Computed values

When ordered Sn0.75Si0.25O2 in C2 is calculated with vdW-DF-C09, the mean electron effective mass is 0.75 electron masses.

When ScBiS3 in R3c is calculated with mTASK, the hole mass (harmonic mean over directions) is 1.100 m_e.

We ran HSE06+D3 on CaAgSeCl in R-3m and found that its lattice constant a is 4.273 Å, its lattice constant c is 37.57 Å, its density is 4.401 g/cm³, its mean distance to the nearest neighbour is 2.749 Å, its shortest distance from Se to its first shell of neighbours is 2.720 Å and its longest distance from Se to its first shell of neighbours is 2.961 Å.

We ran MACE-MPA-0 (machine-learned potential) on NbW4Mo in C2/m (+1.5% uniaxial strain along [010]) (remark: without LO-TO splitting) and found that its highest zone-center phonon frequency is 257 cm⁻¹.

We ran PBEsol on CaAuP in P63/mmc (remark: without LO-TO splitting) and found that its highest zone-center phonon frequency is 255 cm⁻¹.

When ordered In0.2Ga0.2Al0.6P in Imm2 is calculated with MACE-MPA-0+D3(BJ) (machine-learned potential), the formation energy is -0.46 eV per atom.

We ran GFN1-xTB (tight binding) on PbTe in P63/mmc (+1.2% isotropic strain within the (11-20) plane) (remark: without LO-TO splitting) and found that its highest zone-center phonon frequency is 161 cm⁻¹. Experimentally, unstrained PbTe (Fm-3m) has a highest zone-centre phonon of 31.69 cm⁻¹ (300 K, zone-centre TO phonon).

We ran HSE12s on Ag in Fm-3m (uniaxial [110] strain of +2%, laterally clamped) and found that its calculated band gap is 0.00 eV. Experiment gives unstrained Ag (Fm-3m) a band gap of 0 eV (a metal, no gap).

When InB3Sb4 in R3m (at 10 GPa) is calculated with HSE06, the calculated band gap is 0.00 eV.

We ran PET-OMat-S (machine-learned potential) on HgPb3S2Se2 in Pmm2 (remark: without LO-TO splitting) and found that its highest zone-center phonon frequency is 196 cm⁻¹.

When Zr2Pt2GaSb in I-42d (uniaxially strained by +1.6% along [110]) is calculated with PET-OMAD-S (machine-learned potential), the volume is 20.4 Å³ per atom.

When orthorhombic ZnSnN2 in Pna21 is calculated with r²SCAN, the volume is 13.5 Å³ per atom.

We ran PBEsol on CsRb2Ir3S6 in Cm ((001) plane strained biaxially by +2%, remaining dimensions unchanged) (remark: without LO-TO splitting) and found that its highest zone-center phonon frequency is 359 cm⁻¹.

When Ag2SiTeO6 in R3 is calculated with MACE-MPA-0 (machine-learned potential), the volume is 12.8 Å³ per atom.

When ordered K0.5Na0.5NbO3 in Pm (-2.25% isotropic strain within the (001) plane) is calculated with r²SCAN (remark: doubtful: two programs disagree under PBEsol), the shortest distance from Na to its first shell of neighbours is 2.472 Å and the longest distance from Na to its first shell of neighbours is 3.230 Å.

We ran PET-OMAD-S (machine-learned potential) on Ru2CuAl3 in Cmmm (under 2.5 GPa pressure) and found that its lowest optical phonon at the zone centre (negative if imaginary) is 141.0 cm⁻¹.